Computed values

compound & space group & system & lab value & functional & remark & result \\
\hline
WVS4 & P-6m2 & - & - & r2SCAN & - & magnetic moment 0.2 μB per atom \\
TiHf2S6 & #12 & +1% equibiaxial strain in (001) & - & PBE+D3(BJ) & doubtful & me* 0.70 m0 \\
Ba2H3NO6 & #189 & - & - & PBEsol & - & ε(0) 10 \\
AlScY2Ba4Se10 & #8 & - & - & PBEsol & - & formation energy from the elements -1.8 eV/atom \\
Ca2MnNbO6 & P4/mmm & - & - & LDA & - & magnetic moment 0.3 μB per atom \\
RuZrPb2O6 & #123 & - & - & PBE & - & electronic density of states near the Fermi level (within about 0.2 eV) 0.319 states/eV per atom; spin polarization ratio near the Fermi energy -18.84 %; maximum site-projected spin moment 1.141 Bohr magnetons \\
WSSe & - & 2D slab, biaxial in-plane strain ε = +2% & - & PBEsol & - & direction-averaged hole mass mh (harmonic mean) 2.527 m0; strain energy per atom 11.55 meV/atom; mean in-plane 2D stress (positive = tensile) 3.122 N/m \\
NiCo4Si10 & #87 & -2.25% equibiaxial strain in (001) & - & GFN1-xTB (tight binding) & - & strain energy per atom 6.387 meV/atom; average in-plane stress (σxx + σyy)/2 (tensile > 0) -3.160 GPa \\
NbNaS2 & #194 & -3.6% equibiaxial strain in (10-10) & - & HSE06@PBE & - & calculated lowest direct bandgap 1.893 eV \\
InYN2 & #123 & - & - & PET-MAD-S 1.6 (machine-learned potential) & - & atomic volume 14 Å³/atom \\
In3GaN4 & #215 & - & - & PET-OMat-S (machine-learned potential) & - & hardness (Vickers, empirical estimate) 9.916 GPa; longitudinal sound velocity vl (polycrystalline) 5.744 km s⁻¹; transverse sound velocity vt of the polycrystalline aggregate 3.168 km s⁻¹; Debye temperature (elastic) 427.0 K \\
GaAgY2 & #123 & at 6 GPa & - & PET-OMat-S (machine-learned potential) & - & atomic volume 22 Å³/atom \\
TiZr4N5 & #12 & -1.5% equibiaxial strain in (001) & - & PET-OMat-S (machine-learned potential) & - & strain energy per atom 7.743 meV/atom; average in-plane stress (σxx + σyy)/2 (tensile > 0) -7.264 GPa \\
Ni2Al3 & #123 & same cell size and shape as Fe3Ni2 & - & PBE & doubtful & electronic density of states near the Fermi level (within about 0.2 eV) 0.384 states/eV per atom \\
WS2 (tungsten disulphide) & #194 & uniaxially strained by +4.5% along [1-100] & WS2 (P63/mmc): highest zone-centre phonon = 438 cm⁻¹ (at 300 K, by infrared reflectance, on a pressed pellet) & LDA & without LO-TO splitting & highest-frequency Γ mode without LO–TO splitting 434 cm^-1 \\
Mo3W3Ta & #8 & - & - & EAM (force field) & without LO-TO splitting & highest-frequency Γ mode without LO–TO splitting 253 cm^-1 \\
PbZnGeS4 & R3m & - & - & PBE+D3(BJ) & - & electronic density of states near the Fermi level (within about 0.2 eV) 0.360 states/eV per atom \\
K5Mn2FeO6 & I-42d & - & - & r2SCAN & - & calculated band gap on the k-point mesh, which may exceed the true gap (0 if below 0.1 eV) 0.73 eV \\
Al5Ni4Co & #123 & uniaxially strained by -0.5% along [100] & - & PBEsol & - & electronic density of states near the Fermi level (within about 0.2 eV) 0.468 states/eV per atom; strain energy per atom 0.104 meV/atom; applied uniaxial stress (σ > 0 for tension) -0.787 GPa \\
ZnCd3S3Se & #160 & +0.8% equibiaxial strain in (10-10) & - & HSE06 & - & calculated lowest direct bandgap 2.105 eV \\
TiHfSrBaO6 & #8 & - & - & r2SCAN & - & atomic volume 13 Å³/atom \\
Ca2NH (calcium nitride hydride) & #164 & - & - & PBEsol & - & density ρ 2.501 g/cm^3; mean NN distance 2.445 Å; unit-cell parameter a 3.465 Å; c-axis lattice parameter 6.076 Å; ⟨dNN⟩ (H site, 6-fold coordination) 2.668 Å \\
Pb2SeTe & #123 & at 1.5 GPa & - & PBEsol & - & bulk modulus B 55 GPa \\
Y2EuS4 & #122 & - & - & PBE+U & - & magnetic moment 1.0 μB per atom \\
Fe2CaB2O7 & #167 & - & - & r2SCAN & - & magnetic moment 0.0 μB per atom \\
Cd2SSe & #156 & uniaxially strained by +0.5% along [0001] & - & PBEsol & - & average Poisson strain -0.164 % \\
CsI & Fm-3m & -3% biaxial strain in the (001) plane & - & PBE+D3(BJ) & - & strain energy per atom 10.51 meV/atom; average in-plane stress (σxx + σyy)/2 (tensile > 0) -1.077 GPa \\
hexagonal sodium antimonide & #194 & -1.5% equibiaxial strain in (0001) & unstrained Na3Sb (P63/mmc): volume = 29.48 Å³/atom (diffraction) & WC & - & atomic volume 29 Å³/atom \\
Fe2RuBiO6 & #146 & - & - & PET-OMat-S (machine-learned potential) & not the ground state & modulus of rigidity (Hill average) 48.02 GPa; aggregate Young's modulus Y (VRH) 129.6 GPa; C11 239.1 GPa; C12 134.3 GPa; C13 103.1 GPa; C33 164.9 GPa \\
NaLaOS & #129 & - & - & PBE & - & wavenumber of the lowest-lying optical phonon at the Brillouin zone centre (negative if imaginary) 44.16 cm^-1; average high-frequency dielectric constant 4.940; long-wavelength index of refraction (isotropic average) 2.223; optical anisotropy Δn (ne − no) -0.125 \\
Al5P4As & #82 & - & - & HSE06@PBE & - & calculated band gap 2.3 eV \\
Mo6SnS8 & R-3 & -0.8% uniaxial strain along [0001] & unstrained Mo6SnS8 (R-3): a = 9.164, c = 11.38 Å (diffraction) & PBEsol & - & unit-cell parameter a 9.085 Å; c-axis lattice parameter 11.24 Å; density ρ 5.894 g/cm^3; mean NN distance 2.412 Å; minimum distance from Mo to its nearest neighbors 2.373 Å; maximum distance from Mo to its first-shell neighbors 2.744 Å \\